DFT results

At the r2SCAN meta-GGA level, Lu₂TiNbO₇ in Cm shows a maximum spin magnetic moment on a single atom of 0.470 μ_B.
At the HSE06 hybrid DFT level, MoPt₄ in R3̄m shows a volume per atom of 15 Å³ per atom.
According to r2SCAN-L, TiAg₂Pt in P4/mmm has a density of states within about 0.2 eV of the Fermi energy of 0.817 states/eV per atom, an avg. Fermi velocity vF of 3.549 10⁵ m/s, a DOS spin polarization near EF of 38.77 % and a maximum spin magnetic moment on a single atom of 0.943 μ_B.
At the DD-PBE0 level, rhombohedral LaAlO3 in R-3c shows a theoretical Eg (direct) of 5.777 eV. Experiment gives it a band gap of 5.6 eV (single crystal, optical measurement).
According to vdW-DF-C09, Pd₂CdAuZn in Cmcm (remark: doubtful: it includes the strain energy of another functional's geometry) has a formation energy per atom of -0.4 eV per atom.
At the r2SCANh level, Pb5ZnS3Te3 in P3m1 shows a theoretical Eg (direct) of 1.512 eV and a median optical transition energy of 3.281 eV.
According to HSE06 hybrid DFT, Rb₃CrH₆ in Fm3̄m (remark: without LO-TO splitting) has a maximum zone-center phonon frequency (no LO-TO splitting) of 1579 cm⁻¹.
At the SevenNet-l3i5 (machine-learned potential) level, NbRu₅PtAl₅ in I4̄m2 shows a volume per atom of 14 Å³ per atom.
At the r2SCAN meta-GGA level, Fe₃Co₄Ni₃ in P3m1 shows a volume per atom of 11 Å³ per atom.
According to HSE06 hybrid DFT, Ga₃AlN₃Sb in Pm has a density of states within about 0.2 eV of the Fermi energy of 0.111 states/eV per atom.
According to DFT (PBEsol), Y2RuZnC in P4/mmm (+1% biaxial strain in the (100) plane) has a density of states within about 0.2 eV of the Fermi energy of 0.318 states/eV per atom, an elastic strain energy of 3.947 meV/atom and a half-trace of the in-plane stress tensor (compression negative) of 3.365 GPa.
According to DFT (PBEsol), Nb₅Te₄ in I4/m has a volume per atom of 21 Å³ per atom. When Nb5Te4 (I4/m) is measured, the volume is 21.63 Å³/atom (diffraction).
According to SevenNet-0+D3(BJ) (machine-learned potential), BeZnSiGeAs₄ in C2 (ordered C2 structure) has a volume per atom of 20 Å³ per atom.
At the MEAM (force field) level, Mn₄Co₃Ni in P4/mmm (remark: without LO-TO splitting) shows a maximum zone-center phonon frequency (no LO-TO splitting) of 283 cm⁻¹.
According to DFT (PBEsol), Mn3Co3Al5Ge in Cmm2 has a magnetization M of 0.5 μ_B/atom.
According to B3LYP, CuNbO3 in C2/m (+1.5% uniaxial strain along [001]) has a theoretical band gap of 2.7 eV. In the lab, unstrained CuNbO3 (C2/m) shows a band gap of 2.0 eV (approximate value).
According to DFT (PBEsol), YFeB in P4/nmm (at 16 GPa) has a magnetization M of 0.0 μ_B/atom.
According to vdW-DF-C09, CaLaZn in I4mm (uniaxially strained by -0.8% along [100]) has a density of states within about 0.2 eV of the Fermi energy of 0.771 states/eV per atom, an avg. Fermi velocity vF of 3.161 10⁵ m/s, an elastic strain energy of 0.098 meV/atom and a uniaxial stress (tension positive) of -0.311 GPa.
According to PET-OMAD-S (machine-learned potential), Ag₂CaGe in Fm3̄m has a formation energy per atom of -0.2 eV per atom.
At the r2SCAN meta-GGA level, Nb₃MoRu₂ in P4/mmm (+2% (001) biaxial strain) shows an elastic strain energy of 16.11 meV/atom and a half-trace of the in-plane stress tensor (compression negative) of 8.157 GPa.
At the DFT (PBEsol) level, Cd₄Hf₃SnO₁₂ in P1̄ (uniaxially strained by -1.5% along [001]) shows a median optical transition energy of 7.459 eV, an elastic strain energy of 2.347 meV/atom and a uniaxial stress (tension positive) of -3.901 GPa.
At the r2SCAN meta-GGA level, Ta₃Co₅ in Cmmm (at 8 GPa) shows a largest Ta–ligand distance in the first coordination shell of 2.944 Å and a (V − V0)/V0 of -2.963 %.
At the DFT (PBEsol) level, a 2D sheet of CrS₂ (remark: not the ground state) shows an average nearest-neighbor distance of 2.318 Å, a geometric thickness (center to center of the outermost atoms) of 2.737 Å, a lattice constant a of 3.239 Å and a mean distance d_avg of the 3 nearest atoms from the S site of 2.318 Å.
According to TASK, CrVO4-type InVO₄ (+3% (001) biaxial strain) has a theoretical band gap of 4.0 eV.
According to PET-OMat-S (machine-learned potential), CrPt₆Bi in P4/mmm has a formation energy per atom of -0.1 eV per atom.
According to SevenNet-l3i5 (machine-learned potential), TiAu2Ga in P4/mmm (remark: doubtful: it relaxed to a cell whose proportions differ from the given one's by over 8%) has a formation energy per atom of -0.3 eV per atom.
At the DFT (PBEsol) level, K₂Na₂PoSe in P4/nmm (remark: doubtful) shows a directionally averaged hole effective mass (harmonic mean) of 0.562 m0.
According to HSE06 hybrid DFT, Ca3Cd2As4 in C2/m has a theoretical band gap of 0.0 eV.
At the PET-MAD-S 1.6 (machine-learned potential) level, Cu₂GeSSe₂ in Cmc2₁ shows a lowest optical-branch frequency at the BZ center (negative for an imaginary mode) of 52.00 cm⁻¹.
According to HSE06 hybrid DFT, Zr₂BAs in Cmcm (remark: without LO-TO splitting) has a maximum zone-center phonon frequency (no LO-TO splitting) of 490 cm⁻¹.
According to r2SCAN meta-GGA, TlNiAlF₆ in P312 has a formation energy per atom of -2.9 eV per atom.
At the HSE06 hybrid DFT level, chalcopyrite CuGaS₂ ((110)-plane biaxial strain: -3.6%, cell clamped out of plane) shows an average nearest-neighbor distance of 2.247 Å, a distance from sulfur to the closest atom in its first coordination shell of 2.243 Å and a largest S–ligand distance in the first coordination shell of 2.266 Å.